formula & symmetry & case & expt. & method & remark & result \\
\hline
NaCrSe$_{2}$ & R-3m & - & ordered moment = 2.36 μB (for Cr, powder neutron diffraction) & DFT-PBE & - & largest local magnetic moment (spin contribution) 3.399 μB \\
MgPbSSe & R3m & - & - & DFT-PBE & - & single-crystal elastic constant C13 39.48 GPa; single-crystal elastic constant C33 95.76 GPa; single-crystal elastic constant C44 35.66 GPa; Poisson's ratio (Voigt–Reuss–Hill average) 0.276; longitudinal sound speed in the polycrystalline material 4.020 km s⁻¹; aggregate shear-wave velocity V$_{S}$ 2.236 km s⁻¹ \\
TaGe$_{2}$Sb(11-20) surface & R3m & 5.5 Å film & - & PET-MAD-S 1.6 (machine-learned potential) & - & γ$_{surf}$ 0.9 J/m² \\
AuK$_{2}$ORb & P4/mmm & - & - & DFT-PBEsol & doubtful: the gap is so narrow that the bands may be inverted & directionally averaged hole effective mass (harmonic mean) 1.486 m_e \\
Sc3Sb3Se2STe6 & - & sheet & - & DFT-HSE06 & doubtful: it includes the strain energy of another functional's geometry & mixing energy relative to isostructural ScSbSeTe$_{2}$ and ScSbSTe$_{2}$ sheets 0.644 meV per atom \\
Hf$_{3}$S$_{4}$Se$_{2}$ & - & V$_{\mathrm{Se}}^{0}$ in a sheet, 27-atom cell & - & DFT-HSE06 & doubtful & ionization potential (IP) 4.7 eV \\
B2 PdIn(110) surface & - & 11.5 Å film & - & DFT-PBEsol & - & electron work function 4.6 eV \\
Cd$_{5}$SeTe$_{4}$ & R3m & - & - & bond-order (force field) & - & bulk modulus K 39 GPa \\
silicon carbide & P3m1 & N$_{\mathrm{C}}$ (site 4 of 5), 1 in 20 & - & HSEsol & doubtful & net spin magnetisation per cell 0.500 μB; largest local magnetic moment (spin contribution) 0.007 μB \\
SiO2 & Cc & (010) surface, 4.4 Å film & SiO2 (amorphous): mean surface energy = 0.259 J/m² (296 K, surface in air, HF solution calorimetry) & Vashishta (force field) & - & γ$_{surf}$ 0.3 J/m² \\
Zr$_{4}$N$_{4}$Cl$_{3}$Br & - & two-dimensional structure & - & DFT-PBEsol & doubtful & ionization potential (IP) 6.5 eV \\
CdHgZnS$_{3}$ & Cm & - & - & PBE+D3 & doubtful: it includes the strain energy of another functional's geometry & E$_{f}$ -0.7 eV per atom \\
ZrSnSe$_{4}$ & C2/m & two-dimensional structure, 1 layer & - & vdW-DF-cx & - & theoretical bandgap energy 0.0 eV \\
C11b CuZr$_{2}$(110) surface & - & 11.3 Å film & - & DFT (LDA) & - & mean density of states in a window of roughly ±0.2 eV centred on E$_{F}$ 1.016 states/eV per atom \\
strontium sulphide & - & (001)-oriented slab, about 9 Å thick, with Pb for the outermost Sr & - & DFT-PBEsol & - & theoretical bandgap energy 1.0 eV \\
chalcopyrite copper indium diselenide(110) surface & - & 8.3 Å film & CuInSe2 (I-42d): ionisation energy = 5.65 eV (single crystal, (011) face, photoelectron spectroscopy) & DFT-PBE & - & ionization potential (IP) 5.0 eV \\